Simulation summary

PBEsol run on silica (No. 136), keeping the GeO2 lattice finished: average nearest-neighbor distance = 1.863 Å, average nearest-neighbor distance at the 6-coordinate Si site = 1.893 Å
PBEsol run on calcium copper oxychloride (No. 139), (001) in-plane biaxial strain of -2.4% finished: volume per atom = 15.5 Å3/atom; vs observed: unstrained Ca2CuO2Cl2 (I4/mmm): volume = 15.99 Å³/atom (diffraction)
LDA run on Ti2SiGe (P-6m2), -2.4% biaxial strain in the (0001) plane (remark: doubtful) finished: electronic density of states near the Fermi level (within about 0.2 eV) = 0.696 states/eV per atom
PBEsol run on Ge6 Si1 Sn1 (No. 8), (001) in-plane biaxial strain of +3% finished: maximum first-shell Sn–neighbour separation r_max = 2.647 Å, ε_⊥ (normal to the (001) plane) = -2.085 %
PBEsol run on Na1 Os1 S6 Sr2 (No. 225), at a pressure of 1.5 GPa finished: electronic density of states near the Fermi level (within about 0.2 eV) = 0.836 states/eV per atom
RPBE run on C1 W1 Zr1 (No. 156) finished: electronic density of states near the Fermi level (within about 0.2 eV) = 0.524 states/eV per atom, average Fermi velocity = 2.051 10⁵ m/s
SevenNet-0 (machine-learned potential) run on C5 Mo2 W3 (No. 8) finished: bulk modulus K = 375 GPa
PBE+U run on Mn1 Ni2 O4 (No. 227) finished: unit cell dimension a = 8.391 Å
r²SCAN0 run on Ge5 Si1 (No. 44), (001) biaxial strain, ε_∥ = +1%, ε_⊥ = 0 (remark: doubtful: the step to a band edge, which was taken from another method's bands, may not hold here) finished: calculated direct band gap = 1.851 eV
PBEsol run on In4AlBP6 (P3m1) finished: ΔE_f = -0.07 eV/atom
PBE+D3(BJ) run on Mo1 S8 W3 (No. 187), (0001) in-plane biaxial strain of +1.2% finished: effective mass of electrons = 0.66 m0
PBEsol run on B1 Ga2 In3 N6 (No. 38) (remark: doubtful) finished: electronic density of states near the Fermi level (within about 0.4 eV) = 0.115 states/eV per atom
r²SCAN run on hafnium silicate (No. 123) finished: density = 8.027 g/cm³, average nearest-neighbor distance = 2.055 Å, unit cell dimension a = 3.395 Å, c = 4.856 Å, average nearest-neighbor distance at the 8-coordinate Si site = 2.038 Å; vs observed: HfSiO4 (phase not stated): density = 6.97 g/cm³
PBE+U run on Gd2 O6 Pt1 Zn1 (No. 14) finished: magnetic moment per atom = 1.40 μB per atom
r²SCAN+D3(BJ)-ATM run on Nb1 O8 Ti2 W1 (No. 8) finished: ΔE_f = -2.85 eV/atom
HSE06@PBE run on Ge1 O4 Si1 (No. 3) finished: calculated VBM–CBM gap = 6.37 eV
PBE0 run on zinc-blende boron phosphide (No. 216), (110) in-plane biaxial strain of +1.2% finished: calculated VBM–CBM gap = 2.54 eV; vs observed: unstrained BP (F-43m): band gap = 2.0 eV (300 K)
LDA run on C1 Na4 O6 Zr1 (No. 5), (010) in-plane biaxial strain of -1.5% (remark: doubtful) finished: hole effective mass (harmonic mean over directions) = 2.869 m0
PBE run on PtNi4Zn5 (C2/m) finished: DOS(E_F) = 0.260 states/eV per atom
PBEsol run on cubic Laves phase HfZn2, [001]–[110] shear strain: +1.5% finished: average nearest-neighbor distance = 2.691 Å, shortest bond length from Zn to its first coordination sphere = 2.543 Å, maximum first-shell Zn–neighbour separation r_max = 2.570 Å
PBE run on PZT 50/50 (No. 123) finished: minimum optical phonon frequency ω_min at the Γ point (imaginary modes negative) = -234.7 1/cm, mean clamped-ion dielectric constant = 7.492; vs observed: PbZr0.5Ti0.5O3 (perovskite, P4mm): electronic permittivity = 5.64 (film, spectroscopic ellipsometry)
PBE run on In2NSb (P3m1) finished: ΔE_f = 0.33 eV/atom
PBE+U run on Cu3 Gd1 S3 (No. 148) finished: ΔE_f = -1.06 eV/atom
PBE run on Co3 Ru1 Si8 (No. 166), at a pressure of 2.5 GPa finished: ΔV/V = -1.367 %
PBE run on Ge1 O6 Si2 (No. 5), (010) in-plane biaxial strain of +1.2% finished: volume per atom = 13.9 Å3/atom
RPBE run on Al2 In1 N8 Sc4 Y1 (No. 8) (remark: doubtful: it includes the strain energy of another functional's geometry) finished: ΔE_f = -1.30 eV/atom
SCAN run on antiperovskite La3PbC finished: volume per atom = 28.4 Å3/atom
LAK run on Ir1 Ru1 (No. 65) (remark: doubtful: it includes the strain energy of another functional's geometry) finished: ΔE_f = 0.32 eV/atom
PBE0 run on rutile manganese(II) fluoride (No. 136) finished: calculated VBM–CBM gap = 5.63 eV; vs observed: band gap = 9.0 eV (rutile)
r²SCAN run on Zn2SeTe (P3m1), -3.6% uniaxial strain along [0001] finished: hole effective mass (harmonic mean over directions) = 0.321 m0, energy difference ΔE with respect to the unstrained lattice = 10.48 meV per atom, uniaxial tensile stress (negative in compression) = -3.607 GPa
PBE+D3(BJ) run on Hf1 Se4 Ta1 (No. 10), (100) in-plane biaxial strain of +2.4% finished: volume per atom = 23.3 Å3/atom
SevenNet-l3i5 (machine-learned potential) run on Nb1 Ta3 (No. 225) finished: bulk modulus K = 191 GPa